When trigonal W$_{3}$MoS$_{2}$Se$_{6}$ (P3m1, No. 156) (-2% uniaxial strain along [1-100]) is calculated with PBE+D3(BJ), the lattice constant a is 3.202 Å, the lattice constant c is 25.29 Å, the density is 8.665 g/cm³, the mean distance to the nearest neighbour is 2.478 Å, the shortest distance from W to its first shell of neighbours is 2.404 Å and the longest distance from W to its first shell of neighbours is 2.538 Å.

When 2H-silicon carbide (P6$_{3}$mc, No. 186) is calculated with r2SCAN, the energy relative to the Cm structure is -300.2 meV/atom.

We ran SevenNet-0 (machine-learned potential) on rhombohedral Mg$_{6}$ZnSe$_{7}$ (R$\bar{3}$m, No. 166) and found that its volume is 21 Å³/atom.

When Föppl-structure lithium peroxide (+1.6% uniaxial strain along [11-20]) is calculated with GW (G0W0@PBE), the theoretical smallest direct gap is 5.067 eV. As measured, unstrained LiO (P63/mmc) has an optical gap of 3.0 eV (powder, 295 K, UV/Vis diffuse reflectance).

When trigonal V$_{4}$CN$_{3}$ (P3m1, No. 156) is calculated with PBE, the volume is 11 Å³/atom.

When hexagonal Ga$_{3}$NSe$_{3}$ (P$\bar{6}$2m, No. 189) is calculated with vdW-DF-cx, the mean electron mass is 0.26 m_e.

When SnMgSe2 (P-6m2) is calculated with rev-vdW-DF2, the volume is 33 Å³/atom.

We ran PET-MAD-S 1.6 (machine-learned potential) on tetragonal In$_{2}$GaAs$_{3}$ (I$\bar{4}$m2, No. 119) and found that its shear modulus (Hill average) is 29.91 GPa, its Young's modulus (Hill average) is 76.42 GPa, its elastic constant C11 is 101.0 GPa, its elastic constant C12 is 24.85 GPa, its elastic constant C13 is 44.43 GPa and its elastic constant C33 is 85.97 GPa.

We ran PBEsol on orthorhombic W$_{2}$Ta (Fmmm, No. 69) and found that its density is 18.70 g/cm³, its mean distance to the nearest neighbour is 2.726 Å, its lattice constant a is 3.185 Å, its lattice constant b is 4.528 Å, its lattice constant c is 13.51 Å and its mean distance from the Ta site to its 8 nearest neighbours is 2.776 Å.

When Sr2PbTi3O9 (P4/mmm) is calculated with r2SCAN, the lattice constant a is 3.921 Å, the lattice constant c is 11.77 Å, the density is 6.147 g/cm³, the mean distance to the nearest neighbour is 2.119 Å, the shortest distance from Ti to its first shell of neighbours is 1.952 Å and the longest distance from Ti to its first shell of neighbours is 1.979 Å.

When a sheet of GeScSbTe4 is calculated with PBE, the energy of formation is -0.5 eV/atom.

We ran LAK on a sheet of Sb4Se3Te3 (+4.5% biaxial strain in its plane) (remark: doubtful) and found that its hole mass (harmonic mean over directions) is 0.874 m_e.

We ran LAK on tetragonal CoNiRhAl (I$\bar{4}$m2, No. 119) (remark: doubtful: it includes the strain energy of another functional's geometry) and found that its energy of formation is -0.3 eV/atom.

We ran PBEsol on PbCdS2O6 (Pm) and found that its mean electron mass is 1.08 m_e.

When tetragonal TiTaCo$_{6}$ (P4/mmm, No. 123) (+4.5% biaxial strain in the (100) plane, other dimensions held) is calculated with PBE, the density of states within about 0.2 eV of the Fermi level is 1.077 states/eV per atom, the spin polarisation near the Fermi level is -86.67 %, the largest spin moment on one atom is 1.143 μB, the energy relative to the unstrained cell is 59.44 meV/atom and the mean in-plane stress, positive in tension is 16.64 GPa.

When rhombohedral GeSnBr$_{2}$I$_{2}$ (R3m, No. 160) (-1.2% uniaxial strain along [1-100]) is calculated with rev-vdW-DF2, the volume is 35 Å³/atom.

We ran HSE06@PBE on MoSTe (R3m) (+2% uniaxial strain along [1-100], other dimensions held) and found that its theoretical band gap is 0.9 eV.

We ran LDA on tetragonal cesium sodium lanthanum chloride (P4/mmm, No. 123) (remark: doubtful: it includes the strain energy of another functional's geometry) and found that its energy of formation is -2.3 eV/atom. Experimentally, Cs2NaLaCl6 (ideal cryolite (elpasolite), cubic, Fm-3m) has a formation enthalpy of -2391 kJ/mol (single crystal, 298 K, solution calorimetry with thermochemical cycle).

We ran PBE on tetragonal AuGaTe$_{2}$ (P4/mmm, No. 123) (P4/mmm order with 50% unlike pairs) and found that its energy of formation is -0.1 eV/atom.

When L12 Fe$_{3}$Ni is calculated with PBE, the density is 8.082 g/cm³, the mean distance to the nearest neighbour is 2.542 Å, the lattice constant a is 3.596 Å and the mean distance from the Ni site to its 12 nearest neighbours is 2.542 Å.

When cubic lanthanum cobalt manganite (Fm$\bar{3}$m, No. 225) is calculated with HSE06, the net moment is 0.4 μB/atom. Experiment gives La2CoMnO6 (P21/c) a saturation moment per atom of 0.568 μB (powder, 5 K, vibrating-sample magnetometry at 5 T).

When Mg3HgO4 (Cmmm) (-0.75% biaxial strain in the (100) plane) is calculated with PBE (remark: doubtful), the mean electronic relative permittivity is 4.720.

We ran LDA on rhombohedral chromium(III) selenide (R$\bar{3}$, No. 148) (+2.25% uniaxial strain along [0001], other dimensions held) and found that its net moment is 0.0 μB/atom.

We ran SevenNet-0 (machine-learned potential) on trigonal MgCdCu$_{2}$O$_{4}$ (P3m1, No. 156) and found that its elastic constant C44 is 23.56 GPa.